[GGA-PBE] rutile TiO2: average volume per atom = 10.7 Å^3/atom; vs experimental value: volume = 10.40 Å³/atom (diffraction)
[GGA-PBEsol] t-HfO2: average volume per atom = 10.9 Å^3/atom; vs experimental value: HfO2 (P21/c): volume = 11.53 Å³/atom (diffraction)
[GGA-PBEsol] SiCO4 [C222_1], -1.2% axial strain in the [001] direction: average volume per atom = 10.1 Å^3/atom
[SevenNet-l3i5 (machine-learned potential)] Zn4GeSiO8 [P3m1]: average volume per atom = 11.4 Å^3/atom